Calculated properties

Experiment gives N (Pa-3) a highest zone-centre phonon of 2328 cm⁻¹ (Raman). With MACE-MPA-0+D3(BJ) (machine-learned potential), we obtain for alpha-N [Pa-3, no. 205] (remark: without LO-TO splitting) a highest zone-center phonon of 2418 cm-1. Calculations on RbAgBr2 [P4/nmm, no. 129] with r²SCAN+D3(BJ)-ATM yield a calculated smallest direct gap of 2.787 eV.